Calculated properties

- Mo3TiC2Ge2 (space group P3m1): vdW-DF2 volume 14.4 Å³ per atom
- monoclinic HfZr$_2$Se$_3$Te$_3$ (space group Cm, monoclinic): BEEF-vdW volume 30.4 Å³ per atom
- rhombohedral KBr$_2$Cl (space group R$\bar{3}$m, rhombohedral): r²SCAN highest zone-centre vibration of the computed cell 193.3 cm⁻¹, energy of mixing from KBr3 and KCl3 in the R-3m structure 67.01 meV/atom
- tetragonal AuPdCuSn (space group I$\bar{4}$m2, tetragonal): r²SCAN lowest optical phonon at the zone centre (negative if imaginary) 67.39 cm⁻¹
- rhombohedral Cd$_5$SSe$_2$Te$_2$ (space group R3m, rhombohedral): GGA-PBEsol volume 23.6 Å³ per atom
- cubic Mg$_3$Ca (space group Fm$\bar{3}$m, cubic): vdW-DF energy of formation -0.08 eV per atom
- C40 VSi$_2$ (space group P6$_2$22, hexagonal), uniaxial strain ∥ [11$\bar{2}$0]: -2.4%: r²SCAN density of states within about 0.2 eV of the Fermi level 0.557 states/eV per atom, energy relative to the unstrained cell 9.239 meV/atom, uniaxial stress, positive in tension -10.03 GPa
- tetragonal TaWRu$_3$Co$_3$ (space group P4mm, tetragonal): GGA-PBEsol bulk modulus 302 GPa
- trigonal Ca$_2$TeCl$_2$ (space group P$\bar{3}$m1, trigonal): GGA-PBEsol static permittivity 10.6
- rhombohedral YZrP$_2$ (space group R$\bar{3}$m, rhombohedral): GGA-PBEsol (remark: without LO-TO splitting) top optical phonon 345 cm⁻¹
- rhombohedral Cr$_3$N$_2$ (space group R$\bar{3}$m, rhombohedral): r²SCAN net moment 1.31 μB per atom
- monoclinic CoC$_2$N$_2$S$_2$ (space group C2/m, monoclinic), pressurized to 2 GPa: rVV10 calculated band gap 0.00 eV [experimental value: CoC2N2S2 (C2/m) at ambient pressure: band gap = 3.2 eV (powder, diffuse reflectance)]
- cubic BaSrAgBi (space group F$\bar{4}$3m, cubic), +4.5% equibiaxial strain in (111), other strain components zero: GGA-PBEsol energy relative to the unstrained cell 28.94 meV/atom, mean in-plane stress, positive in tension 2.776 GPa
- monoclinic Zn$_3$Cd$_2$S$_2$Te$_3$ (space group Cm, monoclinic): PBE0-1/3 calculated band gap 2.64 eV
- CaIr2SiP (space group I4mm), on the lattice of CaCo2SiP: BEEF-vdW density of states within about 0.2 eV of the Fermi level 0.332 states/eV per atom
- stannite Cu$_2$ZnSnSe$_4$, uniaxial strain ∥ [110]: -2.4%: PET-OMAD-S (machine-learned potential) (remark: without LO-TO splitting) top optical phonon 225 cm⁻¹ [experimental value: unstrained Cu2ZnSnSe4 (I-4): highest zone-centre phonon = 236 cm⁻¹ (powder, Raman)]